DFT results

* ScRuRhGa (F-43m): hybrid DFT (HSE06) volume per atom 15 Å³ per atom
* TiPtS2Se2 (P-3m1), at 1.5 GPa: BEEF-vdW volume per atom 21 Å³ per atom
* HfTiMo6 (Cmmm): DFT (PBEsol) volume per atom 16 Å³ per atom
* Pb3Sn2S3Se2 (R3m), at 2 GPa: MS0 volume per atom 26 Å³ per atom
* ordered ZnSe0.8Te0.2 (I-4m2): PET-OMAD-S+D3(BJ) (machine-learned potential) volume per atom 23 Å³ per atom
* Pb2SiGe2C (P3m1): MS-PBEl volume per atom 24 Å³ per atom
* Sr2PoS (P4/mmm): PBEsol+SOC volume per atom 33 Å³ per atom
* Cs2NaInH6 (Fm-3m): PET-MAD-S 1.6+D3(BJ) (machine-learned potential) volume per atom 17 Å³ per atom
* SrPd2Zn (R-3m): hybrid DFT (HSE06) volume per atom 22 Å³ per atom
* CaMg2Bi2 (P-3m1), +0.75% biaxial strain in the (0001) plane: vdW-DF3-opt2 volume per atom 30 Å³ per atom [experiment: unstrained CaMg2Bi2 (P-3m1): volume 29.76 Å³/atom (diffraction)]
* rhombohedral GeTe, [1-100] axis strained uniaxially by +1%: DFT (PBEsol) volume per atom 26 Å³ per atom [experiment: unstrained GeTe (Fm-3m): volume 26.81 Å³/atom (diffraction)]
* BaAu2InSn (I-4m2): optB86b-vdW volume per atom 26 Å³ per atom
* NaTiSe2 (I-4m2): MACE-MPA-0 (machine-learned potential) volume per atom 25 Å³ per atom
* Ba2RuRhGe2 (P-4m2): SCAN+rVV10 volume per atom 26 Å³ per atom
* MgCd2SeTe2 (Cm): DFT (r2SCAN) volume per atom 32 Å³ per atom
* In4AlBi2Sb3 (P1): DFT (r2SCAN) volume per atom 35 Å³ per atom
* GeSi13 (R3m): DFT (PBEsol) volume per atom 20 Å³ per atom
* SnGe5P6 (Cm), at 3 GPa: r2SCAN+D3(BJ) volume per atom 21 Å³ per atom
* ScLiO2 (R-3m): SevenNet-0 (machine-learned potential) volume per atom 13 Å³ per atom
* Ti3ZnAl2 (P4/mmm): DFT (PBEsol) volume per atom 15 Å³ per atom
* Al2CO (P-4m2): DFT (r2SCAN) volume per atom 11 Å³ per atom
* cristobalite-type AlPO4 (I-4), [100] axis strained uniaxially by +0.75%: DFT (r2SCAN) volume per atom 16 Å³ per atom [experiment: unstrained AlPO4 (P3121): volume 12.86 Å³/atom (diffraction)]
* MgPb3SnS5 (R3m): DFT (PBEsol) volume per atom 24 Å³ per atom
* SrMgCo2Si2 (P-3m1): DFT (PBEsol) volume per atom 17 Å³ per atom